Simulation summary

rev-vdW-DF2 run on SnSb2S2Te2 (space group R3m) finished: unit cell dimension a = 4.161 angstrom, c-axis length = 39.23 angstrom, mass density = 5.773 g/cc, mean nearest-neighbour distance = 2.871 angstrom, shortest S nearest-neighbour distance = 2.741 angstrom, maximum distance from S to its first-shell neighbors = 3.148 angstrom
LDA run on Fe1 Nb1 O6 Pb2 (space group P4/mmm, No. 123), [001] axis strained uniaxially by +1.6% finished: magnetic moment per atom = 0.35 μB per atom
PBE+D3(BJ) run on Sn2GeSiO8 (space group P2/m) finished: conduction-band effective mass = 0.23 m0
MACE-MPA-0 (machine-learned potential) run on Ir2 Mo1 O8 W1 (space group Pmmm, No. 47) (remark: doubtful: it relaxed to a cell whose proportions differ from the given one's by over 8%) finished: bulk modulus B0 = 225 GPa
MACE-MPA-0 (machine-learned potential) run on MoCo3Ge4 (space group R3) finished: E_form = -0.15 eV atom⁻¹
GGA-PBEsol run on Ba2 Ga1 O6 Ta1 (space group P4/mmm, No. 123) finished: calculated direct band gap = 1.768 eV
r²SCAN run on Ag1 Al1 Cd2 Te4 (space group Pmm2, No. 25) finished: volume = 33.2 A^3/atom
LDA run on WC-type tungsten mononitride finished: E_form = -0.53 eV atom⁻¹ [experiment: formation enthalpy -0.127 eV/atom (δ, WC-type, 298 K)]
GGA-PBE run on HfZrGeSiO8 (space group I-4), -0.8% uniaxial strain along [001] finished: volume = 10.3 A^3/atom
r²SCAN run on As2 Ba2 Mn3 O2 (space group I4/mmm, No. 139) (remark: not the ground state) finished: magnetic moment per atom = 1.10 μB per atom
r²SCAN run on Al1 Cu1 (space group R-3m, No. 166) (remark: doubtful) finished: Fermi velocity averaged over the Fermi surface = 8.023 10⁵ m/s
GGA-PBEsol run on Ag3 As1 Se3 (space group R3c, No. 161), +1.5% biaxial strain in (0001), no Poisson relaxation finished: conduction-band effective mass = 0.38 m0
GGA-PBE run on Al1 As1 Ga1 Sb1 (space group R3m, No. 160) finished: calculated band gap Eg = 0.00 eV
MACE-MPA-0 (machine-learned potential) run on WC-type tantalum mononitride, (0001)-plane biaxial strain: -2.4% finished: volume = 10.5 A^3/atom [experiment: unstrained TaN (P-6m2): volume 10.78 Å³/atom (diffraction)]
LDA run on tungsten disulphide (space group P63/mmc, No. 194) finished: lowest zone-centre optic mode frequency (negative when imaginary) = 28.52 cm^-1
PET-OMat-S (machine-learned potential) run on Zr3Al3C5 (space group P63/mmc), -4.5% biaxial strain in the (10-10) plane, other dimensions held finished: strain energy per atom = 80.35 meV atom⁻¹, avg. in-plane stress (+ = tension) = -25.75 GPa
LDA run on As1 Cd1 Ge1 P1 (space group R3m, No. 160), [0001] axis strained uniaxially by -2% finished: N(E) within ~0.2 eV of EF = 0.338 states/eV per atom
GGA-PBE run on Mn2FeCo3Ni6 (space group Pmm2), +1.6% biaxial strain in the (001) plane finished: volume = 11.4 A^3/atom
r²SCAN run on Ti6GaSn (space group P-6m2) (remark: doubtful) finished: N(E) within ~0.2 eV of EF = 0.691 states/eV per atom
PET-OMat-S (machine-learned potential) run on manganese nickel nitride (space group P4/mmm, No. 123) finished: lowest zone-centre optic mode frequency (negative when imaginary) = 109.7 cm^-1
r²SCAN run on Co1 Mg1 O6 Sr3 (space group R-3c, No. 167), ↑↓↑↓ spin stacking of (0001) planes (remark: doubtful: it includes the strain energy of another functional's geometry) finished: energy difference ΔE relative to the calculation started from ferromagnetic (FM) order = 9.54 meV per Co atom
GGA-PBEsol run on Hf1 Si8 Ti7 (space group Fmmm, No. 69) finished: N(E) within ~0.4 eV of EF = 0.587 states/eV per atom
GGA-PBE run on half-Heusler DyPtBi finished: lowest zone-centre optic mode frequency (negative when imaginary) = 102.2 cm^-1
PET-MAD-S 1.6 (machine-learned potential) run on In2AsAlN4 (space group I-42m) finished: lowest zone-centre optic mode frequency (negative when imaginary) = -121.3 cm^-1